Calculated properties

formula	symmetry	system	functional	result	measured
cubic double perovskite Ba₂ZnWO₆	-	-	GGA-PBEsol	lattice constant a 8.089 Å; density 7.778 g/cm³; mean distance to the nearest neighbour 2.135 Å; mean distance from Ba to its 12 nearest neighbours 2.861 Å	a = 8.116 Å
Pd₂PtNi₅	P4/mmm	-	GGA-PBEsol	lattice constant a 5.237 Å; lattice constant c 3.545 Å	-
Mg3Zn5S4Se4	Pm	-	GGA-PBEsol	lattice constant a 9.453 Å; lattice constant b 3.955 Å; lattice constant c 9.455 Å	-
MgCdZnO₃	P3m1	-	GGA-PBEsol	lattice constant a 3.099 Å; lattice constant c 7.704 Å; density 6.481 g/cm³; mean distance to the nearest neighbour 2.166 Å; shortest distance between two atoms 2.123 Å	-
Al₇GaP₄As₄	Pmm2	-	GGA-PBE	lattice constant a 7.949 Å; lattice constant b 7.950 Å; lattice constant c 5.614 Å	-
Ti₂TaCo₃	Cm	Nb-for-Ta substitution (Nb_Ta) (11-fold site), x_Nb = 25%	r²SCAN	lattice constant a 11.32 Å; lattice constant b 3.661 Å; lattice constant c 7.746 Å; mean distance from the doped site to its 11 nearest neighbours 2.721 Å; change in volume per atom 0.052 %	-
Ta₆NbC₇	Immm	Hf-for-Ta substitution (Hf_Ta) (site 3 of 3), x_Hf = 16.7%	r²SCAN	lattice constant a 3.172 Å; lattice constant b 4.491 Å; lattice constant c 22.20 Å; mean distance from the doped site to its 6 nearest neighbours 2.268 Å; change in volume per atom 1.535 %	-
ScTaPd6	P4/mmm	-	GGA-PBEsol	lattice constant a 3.919 Å; lattice constant c 7.869 Å	-
NbSi₅C₃Ge₃	P3m1	N-for-C substitution (N_C) (site 3 of 3), x_N = 8.33%	GGA-PBE	lattice constant a 3.484 Å; lattice constant c 18.29 Å; mean distance from the doped site to its 4 nearest neighbours 2.113 Å; change in volume per atom 0.961 %	-
beta-Y₂Si₂O₇	-	-	GGA-PBEsol	lattice constant a 6.858 Å; lattice constant b 8.966 Å; lattice constant c 4.737 Å	a = 6.9, b = 8.98, c = 4.72 Å (on the paper's own axes)
NbW₂CN₂	P3m1	Ti-for-Nb substitution (Ti_Nb), 1 of 4 replaced	GGA-PBE	lattice constant a 2.920 Å; lattice constant c 8.588 Å; mean distance from the doped site to its 6 nearest neighbours 2.258 Å; change in volume per atom -0.763 %	-
InAlSb₂	P4̄m2	Pb-for-Al substitution (Pb_Al), biaxial ε_∥ = +1% on (001), 12.5% Pb	GGA-PBEsol	lattice constant a 4.526 Å; lattice constant c 6.385 Å; mean distance from the doped site to its 4 nearest neighbours 2.936 Å; change in volume per atom 1.932 %	-
antifluorite Li₂Se	-	I-for-Se substitution (I_Se), 1 of 16 replaced	r²SCAN	lattice constant a 6.025 Å; mean distance from the doped site to its 8 nearest neighbours 2.905 Å; change in volume per atom 2.000 %	-
CuPt-ordered In₂PAs	R3m	-	GGA-PBEsol	lattice constant a 4.231 Å; lattice constant c 20.74 Å; density 5.199 g/cm³; mean distance to the nearest neighbour 2.570 Å; shortest distance between two atoms 2.548 Å	-
Ga3AlO6	Cm	-	GGA-PBE	lattice constant a 12.38 Å; lattice constant b 3.056 Å; lattice constant c 5.826 Å	-
Mo₃CoB₃	Cmcm	Mn-for-Co substitution (Mn_Co), 1 of 6 replaced	GGA-PBEsol	lattice constant a 3.137 Å; lattice constant b 8.403 Å; lattice constant c 10.71 Å; mean distance from the doped site to its 4 nearest neighbours 2.072 Å; change in volume per atom 0.262 %	-
A15 Nb₃Sn	-	In-for-Sn substitution (In_Sn), 1 of 8 replaced	r²SCAN	lattice constant a 5.302 Å; mean distance from the doped site to its 12 nearest neighbours 2.975 Å; change in volume per atom 0.032 %	-
TiTaRu2	P4/mmm	Zr substituting for Ti, 1 in 8	r²SCAN	lattice constant a 3.120 Å; lattice constant c 6.274 Å; mean distance from the doped site to its 8 nearest neighbours 2.728 Å; change in volume per atom 1.248 %	-
Bi₂Sb₂SeTe₅	Cm	-	GGA-PBEsol	lattice constant a 20.03 Å; lattice constant b 4.286 Å; lattice constant c 7.433 Å; density 7.235 g/cm³; mean distance to the nearest neighbour 2.978 Å; β of the conventional cell 97.34 °	-
MnFeNi₆	P4/mmm	-	GGA-PBE	lattice constant a 3.559 Å; lattice constant c 7.114 Å; density 8.531 g/cm³; mean distance to the nearest neighbour 2.500 Å; mean distance from Ni to its 12 nearest neighbours 2.516 Å	-
1T-PtSe2	P-3m1	-	PBE+D3(BJ)	lattice constant a 3.773 Å; lattice constant c 4.813 Å; density 9.883 g/cm³; mean distance to the nearest neighbour 2.526 Å; mean spacing of the layers 4.813 Å	a = 3.727 Å (1T bulk), density = 9.53 g/cm³
Ba₂ZrSnO₆	P4/mmm	-	GGA-PBE	lattice constant a 4.224 Å; lattice constant c 8.375 Å; density 6.451 g/cm³; mean distance to the nearest neighbour 2.270 Å; mean distance from Zr to its 6 nearest neighbours 2.111 Å	-
InAlO3	R32	N substituting for O (next to 2 Al and 2 In), 4.17% N	GGA-PBEsol	lattice constant a 5.197 Å; lattice constant c 13.62 Å; mean distance from the doped site to its 4 nearest neighbours 2.050 Å; change in volume per atom 0.463 %	-
Ru₃Ga₄	C2/m	-	GGA-PBEsol	lattice constant a 11.64 Å; lattice constant b 4.067 Å; lattice constant c 5.098 Å; density 8.540 g/cm³; mean distance to the nearest neighbour 2.514 Å; β of the conventional cell 110.3 °	-